Compound	Symmetry	Case	Theory	Remark	Mean atomic volume [Å3/atom]	expt.
MgO2Zn	C2/m	-	DFT (r2SCAN)	-	9.5	-
O3Y2	R-3c	-2.4% (11-20) biaxial strain	PET-OMat-S (machine-learned potential)	-	14.3	unstrained O3Y2 (Ia-3): volume 14.91 Å³/atom (diffraction)
CdMgP4Sn2	I-4	-	PET-OMat-S (machine-learned potential)	-	25.9	-
Mn4P	Pm-3m	-	PET-OMat-S (machine-learned potential)	not the ground state	17.0	-